Calculated properties

Task: estimate the GGA-PBEsol result for CdSnMg2Se4 [C2/m] (-1.5% biaxial strain parallel to (010)).
Answer: calculated smallest valence-to-conduction band gap at the same k-point 1.470 eV

Task: estimate the LDA result for Al2AgS3I [Cm].
Answer: calculated smallest valence-to-conduction band gap at the same k-point 1.817 eV

Q: What does TASK give for PtLi2H6 [Fm-3m] ([110] axis strained uniaxially by -2%)?
A: The calculated smallest valence-to-conduction band gap at the same k-point is 5.284 eV.

Q: What does HSE06+D3 give for tetragonal CHN [I4mm] (at 3 GPa)?
A: The calculated smallest valence-to-conduction band gap at the same k-point is 7.898 eV.

Task: estimate the HSE result for Ta2Li2SeO3 [P3m1].
Answer: calculated smallest valence-to-conduction band gap at the same k-point 2.153 eV

Q: What does GW (G0W0 from r2SCAN) give for TiZr2SrBa2O9 [P-3m1] (fixed Ba2SrZr2PbO9 cell)?
A: The calculated smallest valence-to-conduction band gap at the same k-point is 4.231 eV.

Q: What does LDA give for Fr2NiH4 [I4/mmm]?
A: The calculated smallest valence-to-conduction band gap at the same k-point is 1.058 eV.

Q: What does mBJ give for ordered Rb0.5Na2.5As [Immm]?
A: The calculated smallest valence-to-conduction band gap at the same k-point is 0.880 eV.

Q: What does evGW0@r2SCAN give for Pt2SnS3Se3 [P3m1] (-1.6% biaxial strain parallel to (0001))?
A: The calculated smallest valence-to-conduction band gap at the same k-point is 1.899 eV.

Task: estimate the v2-sregTM result for HfBi2PbO6 [R3].
Answer: calculated smallest valence-to-conduction band gap at the same k-point 2.561 eV

Q: What does HSE give for CSe2 [P42/mnm] (under 4.5 GPa pressure)?
A: The calculated smallest valence-to-conduction band gap at the same k-point is 2.102 eV.

Q: What does r²SCAN give for M'-LuTaO4 [P2/c] (+0.75% biaxial strain in the (010) plane)?
A: The calculated smallest valence-to-conduction band gap at the same k-point is 4.861 eV.

Task: estimate the HSE06+D3 result for C8H6Te2 [P21/c] (under 1.5 GPa pressure).
Answer: calculated smallest valence-to-conduction band gap at the same k-point 2.453 eV and reciprocal of the direction-averaged inverse hole effective mass 0.833 m_0

Q: What does HSE give for Ge4Zn2O4Br3Cl [P1] (under 4 GPa pressure)?
A: The calculated smallest valence-to-conduction band gap at the same k-point is 3.132 eV.

Task: estimate the r²SCAN result for GaAgSe2 [P42/m] (fixed AgAlSe2 cell).
Answer: calculated smallest valence-to-conduction band gap at the same k-point 2.618 eV
Experiment gives unstrained GaAgSe2 (I-42d) a band gap of 1.83 eV.

Q: What does GGA-PBEsol give for 2H-ZnS (+1.2% [1-100]/[11-20] shear strain)?
A: The calculated smallest valence-to-conduction band gap at the same k-point is 2.127 eV.
In experiments on unstrained ZnS (2H, P63mc), the band gap is 3.91 eV (2 K, gap at Gamma).

Q: What does HSEsol give for SbIn3Se6 [P21/m] (fixed SbIn3S6 cell)?
A: The calculated smallest valence-to-conduction band gap at the same k-point is 1.670 eV.

Q: What does r²SCAN give for CaBeO2 [I-42d]?
A: The calculated smallest valence-to-conduction band gap at the same k-point is 5.450 eV.

Q: What does HSE give for InSiO3 [P-31m] (fixed InGeO3 cell)?
A: The calculated smallest valence-to-conduction band gap at the same k-point is 2.679 eV and the reciprocal of the direction-averaged inverse hole effective mass is 1.001 m_0.

Task: estimate the GGA-PBEsol result for post-perovskite MgGeO3 [Cmcm] (-1% biaxial strain in the (100) plane).
Answer: calculated smallest valence-to-conduction band gap at the same k-point 2.833 eV
As measured, unstrained MgGeO3 (Pbca) has an optical gap of 5.68 eV (polycrystal, 295 K, diffuse reflectance).

Task: estimate the WC result for Al5InAs3P3 [P3m1].
Answer: calculated smallest valence-to-conduction band gap at the same k-point 1.171 eV

Q: What does DD-RSH-CAM give for SrCl2 [P63/mmc]?
A: The calculated smallest valence-to-conduction band gap at the same k-point is 6.337 eV.
In the lab, SrCl2 (Fm-3m) shows a band gap of 7.5 eV.

Q: What does WC give for SrSi4O9 [P-6c2]?
A: The calculated smallest valence-to-conduction band gap at the same k-point is 4.821 eV.

Task: estimate the r2SCANh result for CdTeMoO6 [P21212] (fixed CoTeMoO6 cell).
Answer: calculated smallest valence-to-conduction band gap at the same k-point 3.986 eV
When unstrained CdTeMoO6 (tetragonal, P-421m) is measured, the band gap is 3.59 eV.